First-principles data

When ZnSnF₆ (zinc hexafluorostannate) (R3̄) (ε_biax = +1.5% in the (0001) plane) is calculated with hybrid DFT (HSE06), the computed band gap is 6.3 eV.
When ordered Mg₀.₅Zn₀.₅Te (P4̄m2) is calculated with DD-r²SCANH, the computed band gap is 2.8 eV.
We ran vdW-DF-cx on Mg2Hg5STe6 (R3m) and found that its computed band gap is 0.0 eV.
We ran HISS on BiGaO₃ (Cm) (at p = 12 GPa) (remark: doubtful: the cell may not be fully relaxed) and found that its computed band gap is 3.5 eV.
When Al₂AuCaGa (I4mm) is calculated with DFT (PBEsol), the computed band gap is 0.0 eV.
We ran hybrid DFT (HSE06) on Mo₄O₁₆Pb₃Sn (R3) and found that its computed band gap is 4.4 eV.
When ordered Mg₀.₅Cd₀.₅S (P4̄m2) (ε_biax = -1.2% in the (001) plane) is calculated with B3LYP, the computed band gap is 3.4 eV.
We ran hybrid DFT (HSE06) on HgZnS2 (R3m) and found that its computed band gap is 1.2 eV.
When OSY (Cmce) (lattice fixed to that of LaSO) is calculated with r²SCAN+rVV10, the computed band gap is 1.5 eV.
We ran DFT (r2SCAN) on PdTa (P4/nmm) (ε_biax = +3% in the (001) plane) and found that its computed band gap is 0.0 eV.
When Ag₂Br₄Zn (I4̄) is calculated with HISS+SOC, the computed band gap is 3.8 eV.
We ran DFT-LDA on Zr2Rh2BiSb (P-4m2) and found that its computed band gap is 1.2 eV.
We ran hybrid DFT (HSE06) on CaCdO₇V₂ (C2) and found that its computed band gap is 4.4 eV.
We ran GLLB-SC on ordered Mg₀.₂₅Zn₀.₇₅O (P4̄3m) (at p = 2 GPa) and found that its computed band gap is 3.3 eV. Measurements on Mg0.25Zn0.75O (alloy, wurtzite, P63mc) find a band gap of 3.8 eV (film, 300 K, optical absorption).
When LiAgPbF6 (P312) is calculated with hybrid DFT (HSE06), the computed band gap is 2.6 eV.
We ran DFT (PBEsol) on ZnCo3Al2 (P4/mmm) and found that its computed band gap is 0.0 eV.
We ran r²SCAN+SOC on SnPtS2Te2 (P3m1) and found that its computed band gap is 0.0 eV.
We ran hybrid DFT (HSE06) on Ag₃AlGa₂O₆ (C2/m) (+1% uniaxial deformation along [001]) and found that its computed band gap is 2.3 eV.
When Cl₆NS₂Sb (Immm) is calculated with HSE06+D3, the computed band gap is 3.0 eV.
When AgAsSr₂ (R3̄m) (lattice fixed to that of Sr₂AgP) is calculated with rMS-RPBEl, the computed band gap is 0.5 eV.
When HgTe₃Zn₂ (C2) is calculated with DFT (r2SCAN), the computed band gap is 0.8 eV.
We ran HISS on Li₃VO₄ (lithium orthovanadate) (C2/m) and found that its computed band gap is 3.1 eV. When Li3VO4 (Pmn21) is measured, the optical gap is 3.87 eV (single crystal, UV-visible transmission edge).
When ordered Sr₀.₅Ca₀.₅O₂ (C2/m) is calculated with GW (G₀W₀@r²SCAN), the computed band gap is 5.4 eV.
We ran HISS on HgNi (Pm3̄m) (ε_biax = -1.5% in the (001) plane) and found that its computed band gap is 0.0 eV.
We ran DFT (PBEsol) on GePtSe (Pca2₁) and found that its computed band gap is 0.4 eV.
We ran DD-RSH-CAM on Ba2YTaO6 (C2/m) and found that its computed band gap is 6.3 eV. Experiment gives Ba2YTaO6 (Fm-3m) a band gap of 4.6 eV (powder, diffuse reflectance).
We ran r²SCAN0 on As₂Ga₃In₂Sb₃ (R3m) (ε_biax = +0.5% in the (101̄0) plane) and found that its computed band gap is 0.5 eV.
We ran TM on AuCu₃N (Pm3̄m) and found that its computed band gap is 0.0 eV.
We ran HSE06+D3(BJ) on GeSSe (Cmmm) and found that its computed band gap is 2.2 eV.
When HgLaS₂ (Pmma) is calculated with HISS, the computed band gap is 0.0 eV.
We ran DFT (r2SCAN) on CF₂Sc₂ MXene (lattice fixed to that of In₂CF₂) and found that its computed band gap is 1.6 eV.
When InGaAl2N4 (P-42m) is calculated with N12, the computed band gap is 2.1 eV.